First-principles data

compound  space group  case  method  remark  result  expt.
TlInAsBr  Fmmm  (100)-plane biaxial strain: +2%  DFT (PBEsol)  -  average volume per atom 28.6 Å³ per atom  -
intermetallic TiLi3  Pm-3m  -  r2SCAN meta-GGA  -  average volume per atom 18.1 Å³ per atom  -
scandium aluminum nitride ScAlN2  P4/mmm  (110)-plane biaxial strain: -0.8%  DFT (PBEsol)  -  average volume per atom 9.8 Å³ per atom  -
gallium aluminum nitride Ga3AlN4  P-43m  (001)-plane biaxial strain: +1.6%  GFN1-xTB (tight binding)  without LO-TO splitting  highest optical phonon frequency at Γ 464 cm⁻¹  -
calcium palladium germanide Ca2Pd3Ge  R-3m  -  DFT-LDA  -  mean density of states in a window of roughly ±0.2 eV centred on EF 0.327 states/eV per atom  -
SnGeO4  Pnc2  -  HSE03  -  calculated lowest direct band-gap energy E_dir 2.986 eV  -
KMgLaMoO6  F-43m  -  DFT (PBE)  -  min. optical phonon freq. at Γ (imag. as negative) -190.2 cm⁻¹  -
HfNbGe2Si2  C2  -  DFT (PBE)  -  shortest Hf–neighbor distance in the first coordination shell 2.680 Å; longest center-to-vertex distance in the Hf coordination polyhedron 3.359 Å  -
WMo3N4  P2/m  -  PET-OMat-S (machine-learned potential)  -  min. optical phonon freq. at Γ (imag. as negative) -95.38 cm⁻¹  -
intermetallic Ti3MoAl8  Amm2  uniaxial [100] strain of -1.5%  EAM (force field)  -  average volume per atom 17.0 Å³ per atom  -
potassium yttrium sulfide KYS2  R-3m  -  DFT (PBE)  -  hole effective mass mh* harmonically averaged over directions 0.580 m_0  -
ScGaO3  R32  at 8 GPa  DFT (PBE)  -  average electron effective mass 0.46 m_0  -
TiSi3O8  R3m  -  DFT (PBEsol)  -  average volume per atom 18.7 Å³ per atom  -
intermetallic PdNi  C2/m  -  MACE-MPA-0 (machine-learned potential)  without LO-TO splitting  highest optical phonon frequency at Γ 239 cm⁻¹  -
MnBi2Te4  R-3m  -  optB88-vdW  -  average volume per atom 32.9 Å³ per atom  volume 31.69 Å³/atom (diffraction)
hexagonal lanthanum(III) bromide  -  -  PBE+D3(BJ)  -  average volume per atom 30.6 Å³ per atom  volume 30.98 Å³/atom (diffraction)
AgAlSb4O12  P2/m  +6.75% [100]/[010] shear strain  PET-OMat-S (machine-learned potential)  -  elastic strain energy 6.118 meV/atom; shear stress τ 2.253 GPa  -
intermetallic PtAu  Fd-3m  -  DFT (PBE)  doubtful: it includes the strain energy of another functional's geometry  total-energy difference E − E(ordered R-3m) 1.540 meV/atom  -
MoS2  -  sheet  DFT (PBE)  -  in-plane ⟨Y2D⟩ 124.6 N/m  -
LaLuO3 (lanthanum lutetium oxide)  P3m1  -  MACE-MPA-0+D3(BJ) (machine-learned potential)  without LO-TO splitting  highest optical phonon frequency at Γ 515 cm⁻¹  -
titanium tantalum silicide TiTa2Si6  C222  under uniaxial strain of +1.6% in the [100] direction, other dimensions fixed  PW91  -  mean density of states in a window of roughly ±0.2 eV centred on EF 0.238 states/eV per atom  -
scandium bismuth aluminum oxide ScBiAl2O6  R3  uniaxial [0001] strain of +1.6%  DFT (PBE)  -  average electron effective mass 0.68 m_0  -
SnGe2SiO8  C2  -  DFT (PBEsol)  -  min. optical phonon freq. at Γ (imag. as negative) 73.32 cm⁻¹; average high-frequency dielectric constant 2.950; n_avg (long-wavelength limit, mean over directions) 1.718  -
Zr3Cl4F2  -  sheet, -1.5% uniaxial strain in its plane, at right angles to a shortest lattice vector  PW91  -  CBM depth below vacuum 2.97 eV  -